DFT results

Within vdW-DF3-opt2, Sc3Pd2 (P4/mmm, No. 123) (remark: doubtful: it includes the strain energy of another functional's geometry) is found to have an E_form of -0.71 eV atom⁻¹.
Within DFT-r2SCAN, the (100) facet of ordered Cd0.6Hg0.4Se0.2Te0.8 (Imm2, No. 44) (9.1 Å thin film) is found to have a VBM depth below vacuum of 5.40 eV.
The (010) facet of YCuO3 (Pbcm, No. 57) (18.2 Å thin film) was studied in DFT-r2SCAN, where its CBM depth below vacuum equals 4.84 eV.
Within DFT-PBEsol, Ir3Co4Pt (P4mm, No. 99) (remark: without LO-TO splitting) is found to have a highest-frequency Γ mode without LO–TO splitting of 275 1/cm.
Neutral antisite S on the Au sublattice in K2AuAsS4 (P2_1/m, No. 11) (32 atoms per supercell, pure elements as reference) was studied in PET-OMat-S+D3(BJ) (machine-learned potential), where its defect formation energy equals 0.95 eV.
The (001) facet of Ti2Rh3 (I4/mmm, No. 139) (14.9 Å thin film) was studied in DFT-r2SCAN, where its calculated electronic band gap equals 0.00 eV.
Within r²SCAN+SOC, a substitutional Y impurity in Ta (Im-3m, No. 229) (x_Y = 1.85%) is found to have a N(E) within ~0.4 eV of EF of 1.302 states/eV per atom.
CePtIn (P-62m, No. 189) was studied in MACE-MPA-0 (machine-learned potential), where its atomic volume equals 23.0 Å³/atom.
Bi4Ta2O11 (P-1, No. 2) was studied in DFT-HSE06, where its calculated largest Eg near the Fermi energy equals 4.115 eV and its calculated E_LUMO − E_HOMO equals 4.115 eV.
Within r²SCAN+rVV10, a neutral Se vacancy defect (site 2 of 4) in MoVPt2Se8 (P2, No. 3) (24 atoms per supercell, pure elements as reference) is found to have a defect formation energy of 1.44 eV.
ZrNi6Si4 (P-6m2) was studied in DFT-PBEsol (remark: doubtful: the average over energy may be far from the value at the Fermi level itself, and can even change the other way), where its N(E) within ~0.4 eV of EF equals 0.499 states/eV per atom.
Ti2CdAu (P2_1/m, No. 11) was studied in DFT-PBEsol, where its N(E) within ~0.4 eV of EF equals 0.753 states/eV per atom.
ordered Mg0.5Cd0.25Zn0.25Se (Cm, No. 8) was studied in DFT-r2SCAN, where its orientationally averaged effective hole mass (harmonic average) equals 0.456 m₀.
Within DFT-HSE06, a (10-10) film of KCoCl3 (about 12 Å thick (on the ordered crystal's own axes)) is found to have a magnetization M of 0.60 Bohr magnetons per atom.
CuAgIn2Te4 (Pm, No. 6) was studied in DFT-PBEsol, where its atomic volume equals 31.2 Å³/atom.
Ba2TbNbO6 (I4/m, No. 87) was studied in DFT-PBEsol, where its lattice parameter along the a axis equals 5.926 angstrom, its cell parameter along the c axis equals 8.484 angstrom, its density equals 6.939 g/cm^3, its nearest-neighbor distance averaged over all atoms equals 2.174 angstrom and its minimum atomic pair distance r_min equals 1.994 angstrom. In the lab, it shows a = 5.984, c = 8.482 Å (diffraction).
Ruddlesden-Popper Sr2TiO4 (I4/mmm) was studied in DFT-PBEsol, where its E_form equals -3.18 eV atom⁻¹. Experimentally, it has a formation enthalpy of -2288 kJ/mol (298 K, Kubaschewski's thermochemical tables).
The (100) facet of Ge2Si5 (C2/m, No. 12) (d_slab = 15.7 Å, hydrogen termination) was studied in HISS, where its calculated smallest direct gap equals 1.773 eV.
Within DFT-HSE06, the (11-20) surface of MgIr2Zn6 (R-3m) (10.9 Å film) is found to have a vacuum work function of 3.77 eV.
Within r²SCAN50, NaAgTl2F6 (R3, No. 146) is found to have a calculated largest Eg near the Fermi energy of 6.682 eV and a calculated E_LUMO − E_HOMO of 6.682 eV.
Within DFT (LDA), neutral antisite Se on the Te sublattice (site 1 of 2) in ordered NbS0.5Se0.5Te (P3m1, No. 156) (24 atoms per supercell, pure elements as reference) (remark: doubtful: it includes the strain energy of another functional's geometry) is found to have a defect formation energy of -0.58 eV.
Within HSEsol, the (101) surface of W4Rh5Zn (P4/mmm) (5.4 Å film) is found to have a calculated electronic band gap of 0.00 eV.
Neutral antisite Te on the Zn sublattice (next to 2 Se and 2 Te) in ordered ZnS0.25Se0.25Te0.5 (Pmm2, No. 25) (cell size N_atoms = 32) was studied in DFT-HSE06, where its average displacement of first-nearest-neighbor atoms away from the defect site equals 0.264 angstrom and its maximum host-atom displacement Δr_max equals 0.570 angstrom.
Au at the Cu position (site 2 of 2) in YbCu2 (P6_3/mmc, No. 194) (x_Au = 4.17%) was studied in DFT-HSE06 (remark: doubtful), where its N(E) within ~0.4 eV of EF equals 0.403 states/eV per atom.
Within DFT-r2SCAN, Y4S3O4 (Amm2, No. 38) is found to have a lattice parameter along the a axis of 8.156 angstrom, a lattice parameter b of 3.775 angstrom, a cell parameter along the c axis of 12.07 angstrom, a density of 4.607 g/cm^3, a nearest-neighbor distance averaged over all atoms of 2.274 angstrom and an average distance between Y and its 4 nearest neighbours of 2.246 angstrom.
Co at the Ge position in Sc3GeS2 (P-3m1, No. 164) (substitution level 1/4) was studied in DFT-r2SCAN, where its energy of substitution equals 2.61 eV.
The (110) facet of Hf2FeCu (P4/mmm, No. 123) (6.6 Å thin film) was studied in DFT-PBEsol, where its nearest-neighbor distance averaged over all atoms equals 2.617 angstrom, its slab thickness between the outermost nuclei equals 4.455 angstrom and its minimum atomic pair distance r_min equals 2.505 angstrom.
PdAuAgIn2 (P3m1, No. 156) was studied in HISS, where its calculated electronic band gap equals 0.00 eV.
Within DFT (LDA), P at the As position (next to 2 As and 8 V) in V5As3 (C2/c, No. 15) (substitution level 1/12) (remark: doubtful: it includes the strain energy of another functional's geometry) is found to have an energy of substitution of -1.28 eV.
Pb2CdTeSe2 (C2) was studied in MS-PBEl, where its calculated electronic band gap equals 0.28 eV.
Within DFT-PBEsol, Ca3Ag2F8 (P2/m, No. 10) (remark: doubtful) is found to have an orientationally averaged effective hole mass (harmonic average) of 8.322 m₀.
ordered W0.5Mo0.5Si (P4mm, No. 99) was studied in DFT-PBEsol, where its bulk elastic modulus equals 245 GPa.